Formula; Symmetry; Case; observed; Method; Remark; E_f [eV/atom]
Ti2NbPt; Fm-3m; -; -; PBE; -; -0.53
Sc4Se3Te3; #10; -; -; PBE; doubtful: it includes the strain energy of another functional's geometry; -1.37
Pb2HfTiO6; #99; -; -; PBE; doubtful: it includes the strain energy of another functional's geometry; -2.48
In3Cu3Sb2; #25; -; -; PBE; doubtful: it includes the strain energy of another functional's geometry; 0.15
SrCeO3; #156; -; SrCeO3 (Pnma): formation enthalpy -1687 kJ/mol (298.15 K, solution calorimetry in HCl + KI); SevenNet-0 (machine-learned potential); -; -3.15
Ca3GeP; #221; -; -; PBEsol; -; -0.58
ZrSn2SSe5; P3m1; -; -; SevenNet-l3i5 (machine-learned potential); doubtful: it includes the strain energy of another functional's geometry; -0.67
La2CoTiO6; #123; -; -; RPBE; doubtful: it includes the strain energy of another functional's geometry; -2.57
GeBi3InTe7; #156; -; -; LDA; doubtful: it includes the strain energy of another functional's geometry; -0.17
SrZnRuO4; #107; -; -; r2SCAN; -; -1.55
Hf2ZrSe6; -; two-dimensional crystal; -; r2SCAN; doubtful: it includes the strain energy of another functional's geometry; -1.54
Co2Pt2SiGe; #156; -; -; PBEsol; -; -0.35